When BiCrO3 (space group R32) is calculated with GGA-PBEsol, the largest spin moment on one atom is 2.385 μB. Experimentally, BiCrO3 (monoclinic distorted perovskite, C2/c) has an ordered moment of 2.55 μB (powder, for Cr, neutron diffraction).
When InAl2N3 (space group Cm) is calculated with GGA-PBEsol, the density is 4.847 g/cm³, the mean distance to the nearest neighbour is 1.927 Å, the lattice constant a is 16.93 Å, the lattice constant b is 3.233 Å, the lattice constant c is 5.278 Å and the β of the conventional cell is 90.26 °.
We ran AM05+U on GeNa2O4Zn (space group C2/m) and found that its mean electron effective mass is 0.31 m_e.
We ran r²SCAN on the (001) face of iron monoboride (FeB) (space group Cmcm) (5.9 Å thick) and found that its net magnetic moment is 0.89 μB/atom.
We ran r²SCAN on silicon (Si) (space group C2/m) and found that its volume is 20.9 Å³/atom. Experimentally, Si (Fd-3m) has a volume of 20.02 Å³/atom (diffraction).
We ran GGA-PBEsol on a neutral Vac_N center (site 3 of 6) in AlGaN2 (space group Cm) (calculated in a cell of 24 atoms) (remark: doubtful) and found that its net spin moment of the cell is 0.290 μB and its largest spin moment on one atom is 0.053 μB.
We ran GGA-PBE on a neutral Vac_Nb center in CNbTa (space group P3m1) (27-site supercell, all Δμ = 0 relative to the elemental phases) (remark: doubtful: it includes the strain energy of another functional's geometry) and found that its formation energy is 4.72 eV.
When Pt2Se6Sn (space group P-3m1) is calculated with PBE+D3(BJ), the lattice constant a is 3.796 Å and the lattice constant c is 15.61 Å.
We ran rev-vdW-DF2 on an atomically thin sheet of C3Pb3Si2 (space group P3m1) (1 ML) and found that its calculated band gap is 0.00 eV.
We ran GGA-PBEsol on the (11-20) face of aluminum monoxycarbide (Al2CO) (space group P-6m2) (5.2 Å thick) and found that its calculated band gap is 1.78 eV.
When the (11-20) surface of Cs2PtCl3I3 (space group R3m) (12.1 Å film) is calculated with SevenNet-l3i5 (machine-learned potential), the surface energy is 0.03 J/m2.
When CaSn3Te4 (space group Pm-3m) is calculated with PET-MAD-S 1.6 (machine-learned potential), the formation energy is -0.69 eV/atom.
We ran LDA on S4TaW (space group P-3m1) and found that its formation energy is -1.13 eV/atom.
When As substituting for S (next to 3 W) in TaWS2Se2 (space group P3m1) (1 in 8) is calculated with PET-OMat-S (machine-learned potential) (remark: doubtful: it includes the strain energy of another functional's geometry), the substitution energy is 1.53 eV.
We ran GGA-PBE on LiNb (space group Pm-3m) and found that its volume is 15.4 Å³/atom.
When a Co3Mn(111) slab (space group Pm-3m) (3.9 Å thick) is calculated with vdW-DF-C09 (remark: doubtful), the density of states within about 0.2 eV of the Fermi level is 2.212 states/eV per atom.